compound  space group  case  experimental value  method  remark  result
InBiTe  Pnma  -  -  r2SCANh  -  volume 36.1 Å³ per atom
α2-AlTi3  -  -  shear modulus = 59 GPa, Young's modulus = 144.7 GPa  DFT (PBEsol)  -  shear modulus 63 GPa; Young's modulus 161 GPa
DySeF  Pnma  -  -  HSE06+D3  -  density 6.95 g/cm³; energy above competing phases 44 meV/atom
MoBe4  I4/mmm  -  -  r2SCAN meta-GGA  -  density 4.78 g/cm³; energy above competing phases 80 meV/atom; cohesive energy 4.31 eV/atom; states at Fermi level 0.07 per eV per atom
alpha-ZnP2O6  C2/c  (110) facet  -  r2SCAN meta-GGA  about 2.3 eV more on a face of like energy  semilocal electron affinity 2.58 eV; semilocal ionisation energy 8.26 eV
Al2Se3  Cc  -  band gap = 3.1 eV  HSE06 hybrid DFT  -  computed band gap 2.91 eV
Sn4RhNi  I422  -  -  the RPA on formation and cohesion (on r2SCAN's orbitals)  from white Sn  formation energy by the RPA -0.34 eV per atom
Ga2SiS  I-42d  -  -  HSE06 hybrid DFT  -  bulk modulus in HSE06 68 GPa; shear modulus in HSE06 40 GPa; Young's modulus in HSE06 100 GPa
Li3Mg2SbO6  C2/m  -  -  r2SCAN+rVV10  -  volume 9.4 Å³ per atom
Zn2Nb4C  Fd-3m  -  -  r2SCAN meta-GGA  -  volume 14.9 Å³ per atom
Bi3Sr5O  Pnma  -  -  r2SCAN meta-GGA  -  energy of formation -1.51 eV per atom
RuMgO4  I41md  -  -  r2SCAN meta-GGA  -  shear modulus 68 GPa; Young's modulus 181 GPa
Ni8YLi3  R3m  -  -  r2SCAN meta-GGA  the magnetic order is undecided  largest atomic moment 0.34 μB; magnetisation 0.00 T; size of the spin polarisation at Fermi level 0.00 %; lead of parallel spins over the best other order -2 meV per magnetic atom
ordered Hg0.25Zn0.75Se  Pmn21  (010) facet  -  r2SCAN meta-GGA  -  surface energy 0.29 J/m²
Zn8MgCa7O16  Cm  (111) facet  -  r2SCAN meta-GGA  -  surface energy 1.13 J/m²
Ni2Co13  P-1  (001) facet  -  r2SCAN meta-GGA  -  work function 4.91 eV
ordered MoTe1.5Se0.5  P3m1  -  -  HSE06+D3  -  volume 21.8 Å³ per atom
Ir17TcMg36  P4/mmm  (101) facet  -  DFT (PBEsol)  -  work function 3.82 eV
SmErO3  Pnma  -  -  HSE06 hybrid DFT  4f levels left out  computed least direct gap 6.32 eV
Al5Dy3O12 garnet  -  -  density = 6.193 g/cm³ (garnet)  HSE06+D3  -  density 6.42 g/cm³; energy above competing phases 10 meV/atom
Sn8Ge15ReO48  P1  -  -  HSE06 hybrid DFT  -  computed band gap 0.59 eV
La4Ge3Sb  Cmmm  (241) facet  -  r2SCAN meta-GGA  -  work function 3.09 eV
Tb2Cs3Br9  R-3c  -  -  r2SCAN+rVV10  4f levels left out  computed band gap 4.39 eV
HfTaGe  Pnma  -  -  r2SCAN+rVV10  -  bulk modulus 176 GPa